DFT-PBEsol gives HfZrTi2Ge2Si6 (C2) a volume of 15.4 Å³/atom.

Stillinger-Weber (force field) predicts that monoclinic ordered Zn₀.₂₅Cd₀.₇₅Se₀.₅S₀.₂₅Te₀.₂₅ (Pm) has a volume of 27.0 Å³/atom.

Measurements on Si3N4 (P63/m) find a volume of 10.42 Å³/atom (diffraction). DFT-PBEsol predicts that β-Si₃N₄ has a volume of 10.6 Å³/atom.

In experiments on SnO2 (P42/mnm), the volume is 11.91 Å³/atom (diffraction). DFT (r2SCAN) gives alpha-PbO2-type SnO₂ (Pbcn) a volume of 11.9 Å³/atom.

Measurements on BP (F-43m) find a volume of 11.77 Å³/atom (diffraction). SevenNet-0+D3(BJ) (machine-learned potential) gives wurtzite BP a volume of 11.4 Å³/atom.

DFT-PBE gives monoclinic In₅GaN₆ (Cm) a volume of 15.3 Å³/atom.

DFT-PBEsol gives tetragonal ordered PbHf₀.₅Ti₀.₅O₃ (P4/mmm) a volume of 12.9 Å³/atom.

PET-OMAD-S (machine-learned potential) gives PbSiGeSn (Pmm2) a volume of 29.1 Å³/atom.